[r2SCAN] ordered Ba0.5Ca0.5ZrO3 [Imm2, no. 44]: formation energy = -3.6 eV/atom
[r²SCANh] ZnVN2 [Pna2_1, no. 33]: largest atomic moment = 0.84 μB, magnetisation = 0.25 T, lead of parallel spins over the best other order = 22 meV per magnetic atom
[r²SCAN+U] Mn4Fe10O21 [C2/c, no. 15]: largest atomic moment = 3.88 μB, magnetisation = 0.00 T, lead of parallel spins over the best other order = -189 meV per magnetic atom
[r2SCAN] AuRhS2 [R-3m, no. 166]: formation energy = -0.5 eV/atom
[r2SCAN] AlRuVO5 [P2_1/c, no. 14]: magnetic moment = 0.0 μB/atom
[r²SCAN+rVV10] ordered InTe0.5Se2.5 [P1, no. 1]: volume = 29 Å³/atom
[r²SCANh] NaAgZr2N2S2 [Pm, no. 6]: magnetic moment = 0.0 μB/atom
[r2SCAN] MnFe2Sb3 [P6_3/mcm, no. 193]: density = 7.58 g/cm³, energy above competing phases = 97 meV/atom, cohesive energy = 3.35 eV/atom, states at Fermi level = 0.63 per eV per atom
[r2SCAN] Cu2PdGeO5 [P2/m, no. 10]: largest atomic moment = 0.59 μB, magnetisation = 0.00 T, size of the spin polarisation at Fermi level = 0.00 %, lead of parallel spins over the best other order = -17 meV per magnetic atom
[r2SCAN] Au2RuO3 [Pm, no. 6]: largest atomic moment = 1.02 μB, magnetisation = 0.00 T, size of the spin polarisation at Fermi level = 2 %
[r2SCAN] YZrO2N [P6_3cm, no. 185]: theoretical band gap = 2.5 eV
[r²SCAN+rVV10] Sc2Zr3S5(20-21) surface [P-6m2, no. 187]: surface energy = 1.6 J/m2
[r²SCAN+rVV10] Ge2S3F2 [P2, no. 3]: magnetic moment = 0.0 μB/atom
[r²SCAN+rVV10] orthorhombic Pb3O4: bulk modulus = 38 GPa
[r2SCAN] BaAl2O3(TeO3) [P1, no. 1]: density = 4.15 g/cm³, energy above competing phases = 101 meV/atom, cohesive energy = 5.46 eV/atom
[r2SCAN] La2MgAl [Fm-3m]: shear modulus = 26 GPa, Young's modulus = 65 GPa
[r2SCAN] Sr3ZrSe5 [P21/c]: volume = 32 Å³/atom
[r2SCAN] BaAu2S2 [I4_1/amd, no. 141]: volume = 27 Å³/atom [experimental value: volume = 26.10 Å³/atom (293 K, diffraction)]
[r²SCAN+U+rVV10] CoSbO2(PO4) [P-1, no. 2]: formation energy = -1.8 eV/atom
[r2SCAN] Li2Co [R-3m]: largest atomic moment = 1.91 μB, magnetisation = 0.00 T, size of the spin polarisation at Fermi level = 0.00 %, lead of parallel spins over the best other order = -11 meV per magnetic atom
[r2SCAN] PdPt2Au [Pmma, no. 51]: theoretical band gap = 0.0 eV
[r2SCAN] YCoHfN3 [Pnma, no. 62]: volume = 11 Å³/atom
[HSE06] CaB2C2 [I4/mcm]: theoretical band gap = 1.0 eV
[HSE06] MgTeO3 [R-3, no. 148]: theoretical band gap = 4.6 eV